Calculated properties

According to BLYP, AgCuTl₂Cl₆ (space group I4/mmm) has an average DOS within approximately ±0.4 eV of the Fermi level of 0.234 states/eV per atom.
According to LDA, Ga₁₅SeN₁₆ (space group R3m) has a maximum spin magnetic moment on a single atom of 0.444 μ_B.
According to EAM (force field), Ni₃CuAl₃ (space group R3m) (remark: doubtful: it relaxed to a cell whose proportions differ from the given one's by over 8%; without LO-TO splitting) has a highest phonon wavenumber at q = 0 (without LO–TO splitting) of 298 cm-1.
At the r2SCAN level, a two-dimensional crystal of TaGeTe₄ shows an average DOS within approximately ±0.4 eV of the Fermi level of 0.360 states/eV per atom.
At the HISS level, the Hg₃Zn₂Te₅ (11-20) surface (space group R3m) (9.0 Å thick film) shows a calculated bandgap of 1.9 eV.
According to LDA, the U₂PN₂ (11-20) surface (space group P-3m1) (7.5 Å thick film) (remark: doubtful: it includes the strain energy of another functional's geometry) has an E_surf of 1.9 J m-2.
According to r²SCAN+SOC, a substitutional In impurity at the Si site in CsCl-type ruthenium monosilicide (on 1 of 16 sublattice sites) has an energy of substitution of 1.8 eV.
According to r2SCAN, the FeCo₆Pd (11-20) surface (space group P3m1) (5.0 Å thick film) has an average DOS within approximately ±0.2 eV of the Fermi level of 0.785 states/eV per atom, an electron spin polarization in an energy window around E_F of -69.25 % and a maximum spin magnetic moment on a single atom of 3.168 μ_B.
At the r²SCAN+rVV10 level, a neutral Co monovacancy in Fe₂Co (space group I4/mmm) (Co-rich limit, 27-atom supercell) (remark: doubtful: it includes the strain energy of another functional's geometry) shows a formation enthalpy of 2.5 eV.
According to HSE06, the HgZnS₂ (010) surface (space group Cm) (5.9 Å thick film) has an electron affinity of 3.9 eV.
At the LDA level, the copper sesquioxide (110) surface (space group Fdd2) (7.5 Å thick film) shows a vacuum work function of 6.0 eV.
As measured, Ca2CoTeO6 (P21/c) has an ordered moment of 2.37 μB (for Co, at 2.2 K, by neutron diffraction, on a powder). According to r²SCAN+rVV10, Ca2CoTeO6 (space group P21/c) has a hole effective mass (harmonic mean over directions) of 4.191 m_e and a maximum spin magnetic moment on a single atom of 2.626 μ_B.
At the r²SCAN+SOC level, the (100) surface of HfNb5C4 (space group C2/m) (6.6 Å film) shows a vacuum work function of 4.1 eV.
According to r²SCAN+SOC, the (100) surface of ZrIn2Ga (space group I4/mmm) (4.1 Å film) has a vacuum work function of 3.9 eV.
According to r2SCAN, the (110) surface of Nb4RhPt3 (space group P4/mmm) (5.9 Å film) has a vacuum work function of 4.5 eV.
At the HSE06 level, the Hf₂NbCN₂ (110) surface (space group I4mm) (9.0 Å thick film) shows an average DOS within approximately ±0.2 eV of the Fermi level of 0.243 states/eV per atom.